Simulation summary

| Compound | Space group | Case | Method | Result | measured |
|---|---|---|---|---|---|
| rutile O<sub>2</sub>Ta | P4<sub>2</sub>/mnm | double counting: following, kelvin: 600, wavelength: 633 | r²SCAN+DMFT at 600 K with no U on the anions | E<sub>g</sub> from paramagnetic DMFT optics 0.0 eV; reflectance at a wavelength of 633 nm from dynamical mean-field theory 36 %; DMFT absorption coefficient at 633 nm 28.2 per μm; ratio of DMFT to DFT optical spectral weight up to 0.5 eV 91 %; solar absorptance α<sub>s</sub> of the smooth metallic surface (DMFT) 55 %; DMFT luminous transmittance of a 10 nm thick metallic film 86 % | O2Ta (P42/mnm): band gap 0.3 eV (film, spectroscopic ellipsometry) |
| Fe<sub>2</sub>Mn<sub>3</sub>N<sub>3</sub> | I4/mmm | double counting: fixed, bands: r2scan, kelvin: 600, wavelength: 5000 | r²SCAN+DMFT at 600 K with no U on the anions and a fixed double counting | E<sub>g</sub> from paramagnetic DMFT optics 0.0 eV; reflectance at a wavelength of 5000 nm from dynamical mean-field theory 83 %; DMFT absorption coefficient at 5000 nm 26.1 per μm; ratio of DMFT to DFT optical spectral weight up to 0.5 eV 72 %; α<sub>sol</sub> (flat surface, DMFT) 38 %; DMFT luminous transmittance of a 10 nm thick metallic film 27 % | - |
| CeN<sub>2</sub>Ti | Pnma | double counting: following, bands: r2scan, kelvin: 600, wavelength: 5000 | r²SCAN+DMFT at 600 K with no U on the anions and no 4f levels on trivalent Ce | E<sub>g</sub> from paramagnetic DMFT optics 0.0 eV; reflectance at a wavelength of 5000 nm from dynamical mean-field theory 87 %; α<sub>sol</sub> (flat surface, DMFT) 62 %; DMFT luminous transmittance of a 10 nm thick metallic film 49 % | - |
| Cu<sub>2</sub>MnNiO<sub>4</sub> | C2/c | double counting: following, bands: r2scan, kelvin: 600, wavelength: 633 | r²SCAN+DMFT at 600 K with no U on the anions | E<sub>g</sub> from paramagnetic DMFT optics 1.9 eV; reflectance at a wavelength of 633 nm from dynamical mean-field theory 24 %; DMFT absorption coefficient at 633 nm 1.5 per μm; E(α = 5 μm⁻¹) in DMFT (insulator) 2.2 eV; solar-weighted absorptance of the 200-nm-thick insulator film from dynamical mean-field theory 31 % | - |
| BiMn<sub>2</sub>Te | P4/nmm | double counting: fixed, bands: r2scan, kelvin: 600, wavelength: 5000 | r²SCAN+DMFT at 600 K with no U on the anions and a fixed double counting | E<sub>g</sub> from paramagnetic DMFT optics 0.0 eV; reflectance at a wavelength of 5000 nm from dynamical mean-field theory 70 %; DMFT absorption coefficient at 5000 nm 14.5 per μm; ratio of DMFT to DFT optical spectral weight up to 0.5 eV 73 %; α<sub>sol</sub> (flat surface, DMFT) 55 %; DMFT luminous transmittance of a 10 nm thick metallic film 41 % | - |
| ScTi2N3 | Immm | double counting: fixed, bands: r2scan, kelvin: 600, wavelength: 633 | r²SCAN+DMFT at 600 K with no U on the anions and a fixed double counting | E<sub>g</sub> from paramagnetic DMFT optics 0.0 eV; reflectance at a wavelength of 633 nm from dynamical mean-field theory 54 %; DMFT absorption coefficient at 633 nm 34.8 per μm; ratio of DMFT to DFT optical spectral weight up to 0.5 eV 90 %; solar absorptance α<sub>s</sub> of the smooth metallic surface (DMFT) 40 %; DMFT luminous transmittance of a 10 nm thick metallic film 77 % | - |
| Ca<sub>3</sub>LaN<sub>8</sub>Ti<sub>4</sub> | Cmm2 | double counting: following, bands: r2scan, kelvin: 600, wavelength: 5000 | r²SCAN+DMFT at 600 K with no U on the anions | E<sub>g</sub> from paramagnetic DMFT optics 0.0 eV; reflectance at a wavelength of 5000 nm from dynamical mean-field theory 78 %; α<sub>sol</sub> (flat surface, DMFT) 75 %; DMFT luminous transmittance of a 10 nm thick metallic film 72 % | - |
| Mg4Ni6Ge2AsO16 | R3m | u: 7.9, double counting: following, bands: r2scan, kelvin: 600, wavelength: 5000 | r²SCAN+DMFT at 600 K with U = 7.9 eV and no U on the anions | E<sub>g</sub> from paramagnetic DMFT optics 0.0 eV; reflectance at a wavelength of 5000 nm from dynamical mean-field theory 88 %; DMFT absorption coefficient at 5000 nm 17.8 per μm; ratio of DMFT to DFT optical spectral weight up to 0.5 eV 54 %; solar absorptance α<sub>s</sub> of the smooth metallic surface (DMFT) 85 %; DMFT luminous transmittance of a 10 nm thick metallic film 95 % | - |
| MnSi | P4/mmm | double counting: fixed, bands: r2scan, kelvin: 600, wavelength: 5000 | r²SCAN+DMFT at 600 K with a fixed double counting | E<sub>g</sub> from paramagnetic DMFT optics 0.0 eV; reflectance at a wavelength of 5000 nm from dynamical mean-field theory 96 %; DMFT absorption coefficient at 5000 nm 54.1 per μm; ratio of DMFT to DFT optical spectral weight up to 0.5 eV 77 %; α<sub>sol</sub> (flat surface, DMFT) 43 %; DMFT luminous transmittance of a 10 nm thick metallic film 27 % | MnSi (P213): band gap 0 eV (a metal, no gap) |
| CoGa<sub>2</sub> | P4/mmm | double counting: fixed, kelvin: 600, wavelength: 555 | r²SCAN+DMFT at 600 K with a fixed double counting | E<sub>g</sub> from paramagnetic DMFT optics 0.0 eV; reflectance at a wavelength of 555 nm from dynamical mean-field theory 38 %; DMFT absorption coefficient at 555 nm 35.3 per μm; ratio of DMFT to DFT optical spectral weight up to 0.5 eV 86 %; solar absorptance α<sub>s</sub> of the smooth metallic surface (DMFT) 49 %; DMFT luminous transmittance of a 10 nm thick metallic film 36 % | - |
| AlHfMg<sub>3</sub>N<sub>8</sub>Ti<sub>3</sub> | R-3m | double counting: following, bands: r2scan, kelvin: 600, wavelength: 5000 | r²SCAN+DMFT at 600 K with no U on the anions | E<sub>g</sub> from paramagnetic DMFT optics 0.0 eV; reflectance at a wavelength of 5000 nm from dynamical mean-field theory 93 %; DMFT absorption coefficient at 5000 nm 28.9 per μm; ratio of DMFT to DFT optical spectral weight up to 0.5 eV 95 %; α<sub>sol</sub> (flat surface, DMFT) 71 %; DMFT luminous transmittance of a 10 nm thick metallic film 78 % | - |
| Li2Ti5N7 | C2/m | double counting: following, bands: r2scan, kelvin: 600, wavelength: 5000 | r²SCAN+DMFT at 600 K with no U on the anions | E<sub>g</sub> from paramagnetic DMFT optics 0.0 eV; reflectance at a wavelength of 5000 nm from dynamical mean-field theory 91 %; DMFT absorption coefficient at 5000 nm 27.8 per μm; ratio of DMFT to DFT optical spectral weight up to 0.5 eV 90 %; α<sub>sol</sub> (flat surface, DMFT) 68 %; DMFT luminous transmittance of a 10 nm thick metallic film 53 % | - |